{"compound": "F3 Li2 Na1", "space_group": "P2/m", "method": "PBEsol", "compression modulus [GPa]": 63}
{"compound": "O10 Ta3 V1", "space_group": "Pm", "method": "MACE-MPA-0 (machine-learned potential)", "lowest optical phonon frequency at Γ (imaginary shown as negative) [cm⁻¹]": -543.8}
{"compound": "Na1 Nb1 S1 Se1", "space_group": "P-6m2", "system": "uniaxial strain ∥ [0001]: -1.5%", "method": "MACE-MPA-0 (machine-learned potential)", "total energy per atom referenced to zero strain [meV atom⁻¹]": 1.443, "uniaxial tensile stress (negative in compression) [GPa]": -1.581}
{"compound": "MnFe4Pt2Pd3", "space_group": "Pm", "method": "PBE", "total magnetic moment per atom [μ_B/atom]": 1.75}
{"compound": "Hg8 S2 Se3 Te3", "space_group": "Pm", "method": "Stillinger-Weber (force field)", "cell volume per atom [A^3/atom]": 29.3}
{"compound": "N5 Nb1 Ti4", "space_group": "I4/m", "system": "-1.5% isotropic strain within the (001) plane", "method": "PBE", "cell volume per atom [A^3/atom]": 9.6}
{"compound": "Ga1 N3 Sc1 Y1", "space_group": "Imm2", "system": "at a pressure of 5 GPa", "method": "GLLB-SC", "calculated lowest direct band-gap energy E_dir [eV]": 3.108}
{"compound": "Hf1 Mo1 N4 W2", "space_group": "P-3m1", "method": "r2SCAN", "cell volume per atom [A^3/atom]": 10.4}
{"compound": "Al5 In1 N6", "space_group": "Cm", "system": "+2.4% isotropic strain within the (100) plane", "method": "PBEsol", "remark": "doubtful", "directionally averaged hole effective mass (harmonic mean) [m_e]": 0.797}
{"compound": "ordered Ga0.5Al0.5As", "space_group": "P3m1", "method": "LDA", "compression modulus [GPa]": 74}
{"compound": "Ni2Ge", "space_group": "P63/mmc", "system": "at 4.5 GPa", "method": "PBEsol", "average DOS within approximately ±0.2 eV of the Fermi level [states/eV per atom]": 0.592}
{"compound": "calcite-type ScBO3", "system": "shear strain of +2.4% between the [0001] and [1-100] directions", "method": "vdW-DF-cx", "total energy per atom referenced to zero strain [meV atom⁻¹]": 1.445, "shearing stress [GPa]": 1.896}
{"compound": "Bi1 Zn1", "space_group": "Pbca", "system": "+1.6% isotropic strain within the (001) plane", "method": "PBEsol", "average DOS within approximately ±0.4 eV of the Fermi level [states/eV per atom]": 0.160, "total energy per atom referenced to zero strain [meV atom⁻¹]": 2.935, "half-trace of the in-plane stress tensor (compression negative) [GPa]": 1.170}
{"compound": "Ga1 N2 Sn1", "space_group": "R-3m", "system": "at a pressure of 7.5 GPa", "method": "CHGNet 0.3.0 (machine-learned potential)", "remark": "doubtful: it relaxed to a cell whose proportions differ from the given one's by over 8%", "cell volume per atom [A^3/atom]": 11.6}
{"compound": "AgGaSi", "space_group": "F-43m", "method": "PBE", "ΔHf [eV/atom]": 0.17}
{"compound": "ordered Hf0.75Zr0.25O2", "space_group": "Cmmm", "method": "PBEsol", "density [g/cm³]": 9.837, "⟨dNN⟩ [angstrom]": 2.174, "unit-cell parameter a [angstrom]": 7.116, "cell parameter along the b axis [angstrom]": 10.06, "cell parameter along the c axis [angstrom]": 3.558, "⟨d⟩ from the Zr site to its 8 NNs [angstrom]": 2.189}
{"compound": "LuOs3B2", "space_group": "P6/mmm", "system": "+1.6% biaxial strain in the (10-10) plane", "method": "PBEsol", "calculated energy band gap [eV]": 0.00, "experiment": "unstrained LuOs3B2 (CaCu5 type, P6/mmm): band gap = 0 eV (a metal, no gap)"}
{"compound": "Co3 Pt1 Si2 Ti2", "space_group": "Pm", "method": "PET-OMat-S (machine-learned potential)", "cell volume per atom [A^3/atom]": 13.1}
{"compound": "Al1 Bi1 Se3", "space_group": "R3c", "method": "PBE", "ΔHf [eV/atom]": -0.51}
{"compound": "Sc4InN5", "space_group": "R-3m", "method": "PET-MAD-S 1.6 (machine-learned potential)", "ΔHf [eV/atom]": -1.77}
{"compound": "Mo2 Nb1 S8 W1", "space_group": "Cm", "system": "uniaxial strain ∥ [010]: -2.4%", "method": "PBE+D3(BJ)", "maximum first-shell W–neighbour separation r_max [angstrom]": 2.401, "average transverse strain [%]": 0.474}
{"compound": "Bi1 Na2 O6 V1", "space_group": "R3", "system": "in the unit cell of Na2BiNbO6", "method": "PBE", "directionally averaged hole effective mass (harmonic mean) [m_e]": 3.602}
{"compound": "PtPdNi2Si2", "space_group": "P3m1", "method": "rSCAN", "average DOS within approximately ±0.2 eV of the Fermi level [states/eV per atom]": 0.359}
{"compound": "cubic SrMnO3", "system": "at a pressure of 4.5 GPa", "method": "r2SCAN", "unit-cell parameter a [angstrom]": 3.773, "density [g/cm³]": 5.893, "⟨dNN⟩ [angstrom]": 2.043, "⟨d⟩ from the Mn site to its 6 NNs [angstrom]": 1.886, "experiment": "SrMnO3 (Pm-3m) at ambient pressure: a = 3.806 Å (room-temperature powder XRD)"}